Calculated properties

rhombohedral HgS2Sn in R-3m, No. 166 by LDA (remark: doubtful: it relaxed to a cell whose proportions differ from the given one's by over 8%) -> C44 7.47 GPa, Voigt-Reuss-Hill Poisson ratio ν_VRH 0.316
triclinic LiSe in P-1, No. 2 by HSE -> lattice parameter a 4.376 Å, lattice parameter b 4.504 Å, c 5.353 Å, density 3.396 g cm⁻³, ⟨dNN⟩ 2.499 Å
cubic PtRhSi in F-43m, No. 216 by r²SCAN -> density 12.20 g cm⁻³, ⟨dNN⟩ 2.434 Å, lattice parameter a 5.620 Å, ⟨dNN⟩ (Rh site, 4-fold coordination) 2.434 Å
monoclinic GeNa2PbSe4 in Cm, No. 8, +0.75% biaxial strain in the (010) plane by HSE -> minimum optical phonon frequency ω_min at the Γ point (imaginary modes negative) 39.83 cm⁻¹
orthorhombic AsMoN in Cmc21, No. 36 by GGA-PBEsol -> cell volume per atom 12.3 Å^3/atom
monoclinic BiBrSe in P21/m, No. 11, +2.25% shear strain between [010] and [100] by B3LYP -> computed bandgap energy 2.30 eV; vs measured: unstrained BiBrSe (Pnma): band gap 1.5 eV (experimental value quoted from Springer Materials)
rhombohedral NiPt in R-3m, No. 166, -1% biaxial strain in the (11-20) plane by MEAM (force field) -> minimum optical phonon frequency ω_min at the Γ point (imaginary modes negative) 142.4 cm⁻¹
trigonal Pt4S3Se7Sn in P3m1, No. 156 by LDA (remark: doubtful: it relaxed to a cell whose proportions differ from the given one's by over 8%) -> E_form -0.38 eV atom⁻¹
hexagonal MoPd5 in P-62m, No. 189 by r²SCAN -> out-of-plane (c-axis) ρλ product 13.03 10⁻¹⁶ Ω m²
Sc2GaN3 in C2/c by r²SCAN -> cell volume per atom 10.8 Å^3/atom
monoclinic Ge2SSnTe2 in Cm, No. 8 by HSE -> computed bandgap energy 0.55 eV
B2BrI5 in Pm, at 8 GPa by rVV10 -> cell volume per atom 26.7 Å^3/atom
triclinic AlGaMgSSeTe2 in P1, No. 1, +1.5% biaxial strain in the (010) plane by HSE -> computed smallest direct gap 2.743 eV
NaPbSb in P4/nmm by GGA-PBEsol -> C33 34.27 GPa, C44 0.48 GPa, Voigt-Reuss-Hill Poisson ratio ν_VRH 0.448
monoclinic AlGaS2Se in Cm, No. 8, -0.5% biaxial strain in the (100) plane by r²SCAN -> lattice parameter a 12.44 Å, lattice parameter b 3.733 Å, c 5.450 Å, density 3.472 g cm⁻³, ⟨dNN⟩ 2.261 Å, minimum first-shell distance around Ga 2.209 Å
tetragonal KMg2RbSb2 in P4mm, No. 99 by r²SCAN+D3(BJ) -> ε(0) 10.6